DFT results

Task: estimate the r2SCAN+D3(BJ) result for TaB2F8 [C2/m].
Answer: cell volume per atom 13 Å^3/atom

Task: estimate the SevenNet-l3i5+D3(BJ) (machine-learned potential) result for nevskite (BiSe) [No. 164] (+0.75% uniaxial strain along [1-100]).
Answer: cell volume per atom 29 Å^3/atom
Experimentally, unstrained BiSe (Fm-3m) has a volume of 26.87 Å³/atom (diffraction).

Task: estimate the PET-OMat-S (machine-learned potential) result for HfZr3Mo2Ge4 [Amm2].
Answer: ΔE<sub>f</sub> -0.7 eV atom⁻¹

Task: estimate the DFT-HSE06 result for Hf<sub>2</sub>InO (hafnium indium oxide) [No. 194].
Answer: average DOS within approximately ±0.2 eV of the Fermi level 0.416 states/eV per atom

Task: estimate the MACE-MPA-0 (machine-learned potential) result for Lu<sub>3</sub>Ta<sub>2</sub>N<sub>5</sub>O<sub>2</sub> [No. 139].
Answer: cell volume per atom 13 Å^3/atom

Task: estimate the BLYP result for Sr2IrPtSi2 [P-4m2].
Answer: wavenumber of the lowest-lying optical phonon at the Brillouin zone centre (negative if imaginary) 90.09 cm⁻¹

Q: What does MS-PBEl give for CrWP<sub>8</sub> (chromium tungsten phosphide) [No. 5] (remark: doubtful: it includes the strain energy of another functional's geometry)?
A: The ΔE<sub>f</sub> is -0.2 eV atom⁻¹.

Task: estimate the DFT-PBEsol result for the Ta-Ru-Cu compound TaRuCu<sub>4</sub> [No. 216].
Answer: wavenumber of the lowest-lying optical phonon at the Brillouin zone centre (negative if imaginary) 109.3 cm⁻¹

Q: What does DFT-PBEsol give for Y<sub>2</sub>ScInN<sub>4</sub> (yttrium scandium indium nitride) [No. 12] (remark: without LO-TO splitting)?
A: The highest phonon wavenumber at q = 0 (without LO–TO splitting) is 569 cm⁻¹.

Q: What does PET-OMat-S (machine-learned potential) give for TaV2MoO6 [R3] (remark: doubtful: it relaxed to a cell whose proportions differ from the given one's by over 8%)?
A: The cell volume per atom is 12 Å^3/atom.

Task: estimate the r2SCAN+rVV10 result for InPbS<sub>3</sub> (indium lead sulfide) [No. 12].
Answer: average DOS within approximately ±0.2 eV of the Fermi level 0.081 states/eV per atom

Q: What does DFT (LDA) give for InGaAl4Bi4P2 [Cm]?
A: The cell volume per atom is 28 Å^3/atom.

Task: estimate the HSE06+D3 result for C<sub>2</sub>H<sub>12</sub>Ga<sub>2</sub>N<sub>2</sub> [No. 14].
Answer: lattice parameter along the a axis 4.967 Å, b-axis length 7.208 Å, c 10.84 Å, crystal density 1.943 g/cc, nearest-neighbor distance averaged over all atoms 1.228 Å and angle between the a and c axes of the conventional cell 116.2 °

Q: What does DFT-PBEsol give for Ni2Fe [P2/m]?
A: The total magnetic moment per atom is 1.3 μB per atom.
In experiments on Ni2Fe (alloy, Fm-3m), the saturation moment per atom is 1.444 μB (2 K, SQUID).

Task: estimate the DFT-r2SCAN result for Hf3VN [C2/m].
Answer: cell volume per atom 17 Å^3/atom

Task: estimate the PBEsol+DMFT result for W2RuPt [Pmmm].
Answer: largest screened d-shell local moment in the paramagnetic phase 0.073 Bohr magnetons, maximum short-time (τ = 0) d-shell moment 1.516 Bohr magnetons and quasiparticle mass renormalisation 1.035

Q: What does TM give for D022 VPt3 [I4/mmm] (-3% uniaxial strain along [001])?
A: The total magnetic moment per atom is 0.1 μB per atom.
Experiment gives unstrained VPt3 (I4/mmm) a saturation moment per atom of 0.025 μB (4.2 K, high-field magnetization to 150 kOe).

Q: What does DFT-HSE06 give for CaSnO3 [I4/mcm]?
A: The computed band gap is 4.1 eV.
Experimentally, CaSnO3 (Pnma) has a band gap of 4.6 eV (powder, diffuse reflectance).

Task: estimate the DFT-HSE06 result for Mg<sub>2</sub>SiGeP<sub>2</sub>As<sub>2</sub> [No. 1] (P1 order with 50% unlike pairs).
Answer: cell volume per atom 23 Å^3/atom

Q: What does SCAN give for LaSeCl [Pnma] (remark: doubtful: it includes the strain energy of another functional's geometry)?
A: The ΔE<sub>f</sub> is -2.5 eV atom⁻¹.

Q: What does DFT-r2SCAN give for Si<sub>5</sub>C<sub>2</sub>Sn<sub>3</sub> [No. 8]?
A: The lattice parameter along the a axis is 13.68 Å, the b-axis length is 3.313 Å, the c is 10.02 Å, the crystal density is 4.600 g/cc, the nearest-neighbor distance averaged over all atoms is 2.151 Å and the angle between the a and c axes of the conventional cell is 124.1 °.

Q: What does DFT-r2SCAN give for the Rh-Fe compound RhFe<sub>3</sub> [No. 59] (remark: doubtful: it relaxed to a cell whose proportions differ from the given one's by over 8%; without LO-TO splitting)?
A: The highest phonon wavenumber at q = 0 (without LO–TO splitting) is 296 cm⁻¹.

Q: What does r2SCAN+rVV10 give for HfTi2Cr2N5 [R3m] (+2.4% biaxial strain in the (0001) plane)?
A: The average DOS within approximately ±0.2 eV of the Fermi level is 0.265 states/eV per atom, the spin polarization near the Fermi level is -11.32 % and the largest atomic spin magnetic moment is 2.549 Bohr magnetons.

Q: What does DFT-PBEsol give for Ga<sub>2</sub>PAs [No. 166]?
A: The Hill-averaged shear modulus G<sub>H</sub> is 46.08 GPa, the isotropic Young's modulus in the Voigt–Reuss–Hill (VRH) scheme is 113.6 GPa, the C<sub>11</sub> is 135.9 GPa, the C<sub>12</sub> is 40.62 GPa and the C<sub>13</sub> is 29.64 GPa.